formula, space group, case, theory, remark, theoretical bandgap [eV], lab value
Bi₂OSe₂, No. 129, P = 2 GPa, HSE12s, -, 1.06, -
NiS₆Ti₃, No. 148, -, GFN1-xTB (tight binding), doubtful: it relaxed to a cell whose proportions differ from the given one's by over 8%, 0.03, "Ni0.3333TiS2 (alloy): band gap = 0 eV (a metal, no gap)"
B₂Ir₂Sr, No. 70, under biaxial strain of +1.5% in the (001) plane, LDA, -, 0.00, -
C4MnNS5, C2/c, -, HSE06, -, 1.90, -
C₈H₁₀N₂O₆, No. 1, P = 4.5 GPa, DD-RSH-CAM, -, 6.00, -
Ag₇O₁₂Pr, No. 204, "uniaxially strained by +2.25% along [110], zero transverse strain", PBEsol, 4f levels left out, 0.00, -
Hg₄Se₃Te, No. 160, under biaxial strain of +2% in the (0001) plane, LDA (VWN), -, 0.00, -
titanium(III) oxyfluoride, No. 92, -, WC, -, 0.00, -
Ag₅Pd₄, No. 71, -, HSE06, -, 0.00, -
AlCu₂GaO₄, No. 164, "+1.6% biaxial strain in (0001), no Poisson relaxation", LDA, -, 1.28, "unstrained CuAl0.5Ga0.5O2 (alloy, R-3m): band gap = 2.84 eV (optical absorption)"
Cd₂Mg₆S₅Te₃, No. 156, -, PBEsol, -, 0.50, -
lutetium polonide, No. 225, -, HSE06, -, 0.00, -
La2Au6Al, P-3m1, -1.6% uniaxial strain along [0001], r2SCAN, -, 0.00, -
Al₂As₇Ga₅InSb, No. 6, [001] axis strained uniaxially by -1%, HSEsol, -, 0.40, -
Au₂PRbSe₄, No. 23, under biaxial strain of +1.5% in the (001) plane, DD-r2SCANH+SOC, -, 2.70, -
niobium disulphide, No. 136, -, HSE06, -, 0.00, "NbS2 (P63/mmc): band gap = 0 eV (a metal, no gap)"
AlBiGaN, No. 31, under biaxial strain of +1.2% in the (010) plane, r2SCAN+D3(BJ), -, 0.00, -
W2RuPt2Si4, P3m1, -, LDA, -, 0.00, -
orthorhombic barium indate, -, [010] axis strained uniaxially by -2%, DSH, -, 3.08, "Ba2In2O5 (Ima2): optical gap = 2.94 eV (at an unstated temperature, by diffuse reflectance spectroscopy, on a polycrystal)"
C12H16NiO2S8, P-1, -, HSE06+D3(BJ), -, 0.96, -
Be2GeSiAs4, I-4, -, HSE06, -, 1.28, -
Cu2SiSe3, P21/c, +0.75% biaxial strain in the (001) plane, M11, "doubtful: the k-points may have missed a band edge, or a crossing of bands", 6.51, -
Co₄CuNi₃, No. 10, "uniaxially strained by +2% along [010], zero transverse strain", PBEsol, -, 0.00, -
Hg₂MgTe₄Zn, No. 115, [001] axis strained uniaxially by +0.5%, r2SCAN, -, 0.73, -